{"formula": "Ge1 O4 Ti1", "sg": "I-4m2", "case": "-3.6% biaxial strain in (110), no Poisson relaxation", "xc": "SevenNet-l3i5 (machine-learned potential)", "ΔE vs. the undeformed cell [meV/atom]": 37.52, "average in-plane normal stress (+ tensile, − compressive) [GPa]": -15.87}
{"formula": "SnSi8C", "sg": "R3m", "xc": "GGA-PBEsol", "calculated bandgap [eV]": 0.0}
{"formula": "Co1 Si1 Sn1", "sg": "P21/m", "xc": "WC", "average DOS within approximately ±0.2 eV of the Fermi level [states/eV per atom]": 0.362}
{"formula": "Cl6 Co1 Cs2", "sg": "Fm-3m", "xc": "LDA+U", "average DOS within approximately ±0.4 eV of the Fermi level [states/eV per atom]": 1.646, "spin polarization P close to the Fermi level [%]": -9.58, "maximum local spin moment [Bohr magnetons]": 0.051}
{"formula": "Ca4 Pt1", "sg": "Pm-3m", "xc": "HSE", "calculated bandgap [eV]": 0.0}
{"formula": "In3Ga2Al2P7", "sg": "I-4m2", "xc": "r²SCAN", "effective mass of electrons [mₑ]": 0.32}
{"formula": "Mg1 S1", "sg": "C2/m", "xc": "rVV10", "volume [Å³ per atom]": 24, "experiment": "Mg1 S1 (Fm-3m): volume = 17.61 Å³/atom (diffraction)"}
{"formula": "In1 Ni2 Sb1 Ti2", "sg": "I-42d", "xc": "GGA-PBEsol", "remark": "doubtful", "directional harmonic mean hole mass ⟨1/m_h*⟩⁻¹ [mₑ]": 0.949}
{"formula": "H2 In1 S2 Tl1", "sg": "P-1", "xc": "rVV10", "effective mass of electrons [mₑ]": 0.26}
{"formula": "Ba1 In3 Mg1", "sg": "I-4m2", "case": "biaxially strained by -1% in the (001) plane", "xc": "vdW-DF-C09", "volume [Å³ per atom]": 29}
{"formula": "normal spinel MgAl2O4", "case": "ε_[110] = +1.6%, uniaxial", "xc": "HSE", "calculated minimum vertical band gap [eV]": 7.076}
{"formula": "Cd1 N2 Si1", "sg": "I-42d", "xc": "GGA-PBEsol", "remark": "without LO-TO splitting", "highest Γ-point phonon frequency [cm^-1]": 895}
{"formula": "Cd7 S6 Se1", "sg": "R3m", "xc": "r²SCAN", "directional harmonic mean hole mass ⟨1/m_h*⟩⁻¹ [mₑ]": 0.447}
{"formula": "V", "sg": "Pm-3n", "xc": "r2SCAN-L", "volume [Å³ per atom]": 14, "experiment": "V (Im-3m): volume = 13.89 Å³/atom (diffraction)"}
{"formula": "Bi2 Ge1 Te4", "sg": "R-3m", "case": "ε_[0001] = -1.5%, uniaxial", "xc": "GFN1-xTB (tight binding)", "remark": "without LO-TO splitting", "highest Γ-point phonon frequency [cm^-1]": 179, "experiment": "unstrained Bi2 Ge1 Te4 (R-3m): highest zone-centre phonon = 159.8 cm⁻¹ (single crystal, 4 K, Raman scattering)"}
{"formula": "Cu2 Ga1 Se4 Tl1", "sg": "I-42m", "xc": "GGA-PBEsol", "bulk modulus [GPa]": 63}